Simulation summary

formula & symmetry & case & theory & remark & average volume per atom [Å^3/atom] & experiment \\
\hline
ordered GeS0.25Se0.5Te0.25 & No. 6 & - & rev-vdW-DF2 & - & 24.1 & - \\
Ag3Zn & No. 221 & - & PBE & - & 17.0 & - \\
W4SSe7 & P3m1 & -1% uniaxial strain along [11-20] & GFN1-xTB (tight binding) & - & 18.4 & - \\
Zr3Mo2Si3 & P63/mcm & - & r2SCAN & - & 17.0 & - \\
ordered Cd0.5Hg0.5S0.5Te0.5 & No. 156 & - & PET-OMat-S (machine-learned potential) & - & 31.6 & - \\
baddeleyite-type hafnium(IV) oxide & - & - & PW91 & - & 11.8 & volume = 11.53 Å³/atom (diffraction) \\
Nb4VC2N3 & No. 187 & -0.75% uniaxial strain parallel to [11-20] & PBEsol & - & 10.4 & - \\
RuNi3 & No. 59 & - & PBEsol & - & 11.1 & - \\
Ti2CrN3 & No. 71 & - & SevenNet-0 (machine-learned potential) & - & 9.3 & - \\
beta-germanium(II) telluride & - & - & PBE & - & 27.2 & volume = 26.81 Å³/atom (diffraction) \\
W2MoO9 & Cmmm & -0.5% biaxial strain in the (001) plane & MACE-MPA-0 (machine-learned potential) & - & 15.5 & - \\
ordered Sn0.625Ge0.375 & No. 215 & -2.4% biaxial strain parallel to (001) & GFN1-xTB (tight binding) & - & 29.1 & - \\
Pt2Re2Se7Te & Pm & - & PBE+D3(BJ) & - & 20.5 & - \\
WSTe & No. 160 & ordered, space group R3m, 55% unlike pairs & MACE-MPA-0+D3(BJ) (machine-learned potential) & - & 21.7 & - \\
ordered InP0.5Sb0.5 & No. 160 & - & PET-OMat-S (machine-learned potential) & - & 31.4 & - \\
aktashite (Cu6Hg3As4S12) & - & -1% uniaxial strain parallel to [0001] & PBEsol & - & 19.8 & unstrained Cu6Hg3As4S12 (R3): volume = 20.43 Å³/atom (diffraction) \\
MnHgSe2 & No. 160 & - & MACE-MPA-0 (machine-learned potential) & not the ground state & 28.5 & - \\
MoOSe & No. 198 & - & r2SCAN & - & 14.7 & - \\
InAs & P63/mmc & - & optB88-vdW & - & 24.3 & InAs (F-43m): volume = 27.79 Å³/atom (diffraction) \\
ordered Cd0.5Zn0.5S0.75Se0.25 & No. 160 & -1.5% uniaxial strain parallel to [0001] & r2SCAN & - & 23.0 & - \\
RuNiSi4 & No. 166 & - & PET-OMat-S (machine-learned potential) & - & 14.3 & - \\
KBiTe2 & No. 166 & -0.8% biaxial strain parallel to (0001) & PBE & - & 37.7 & - \\
Li3La & No. 123 & - & PBE & - & 26.8 & - \\
Al3GaP4 & P-43m & - & GFN1-xTB (tight binding) & - & 21.7 & - \\